{"formula": "SrSi₂ (strontium disilicide)", "sg": "P3̄m1, no. 164", "case": "(112̄0) facet, 5.9-Å-thick slab", "xc": "DFT-PBEsol", "computed band gap [eV]": 0.00, "experiment": "bulk SrSi2 (P4132): band gap 0.04 eV (infrared optical conductivity)"}
{"formula": "Mg₂Cd₂CaZnO₆", "sg": "Cm, no. 8", "xc": "DFT-PBEsol", "computed band gap [eV]": 1.25}
{"formula": "WMo", "sg": "Pmm2, no. 25", "case": "(010) facet, 20.0-Å-thick slab", "xc": "DFT (r2SCAN)", "computed band gap [eV]": 0.00}
{"formula": "perovskite barium zirconium sulfide", "sg": "Pnma, no. 62", "case": "(100) facet, 3.5-Å-thick slab", "xc": "HSE06@PBE", "computed band gap [eV]": 1.90, "experiment": "bulk BaZrS3 (orthorhombic perovskite, Pnma): band gap 1.96 eV (single crystal, 80 K, photoluminescence)"}
{"formula": "SrCu₂As₂", "sg": "I4/mmm, no. 139", "case": "(101) facet, 7.7-Å-thick slab", "xc": "RPBE", "computed band gap [eV]": 0.00, "experiment": "bulk SrCu2As2 (I4/mmm): band gap 0 eV (metallic, no gap)"}
{"formula": "zinc-blende ZnSe", "sg": "F4̄3m, no. 216", "case": "(110) facet, 12.0-Å-thick slab", "xc": "HSE06@PBE", "computed band gap [eV]": 2.74, "experiment": "bulk ZnSe (cubic, F-43m): band gap 2.67 eV (300 K)"}
{"formula": "MgCdZn2S4", "sg": "P3m1", "xc": "rVV10", "computed band gap [eV]": 1.58}
{"formula": "PtPd3Ni2Si3", "sg": "Amm2", "xc": "DFT-PBE", "computed band gap [eV]": 0.00}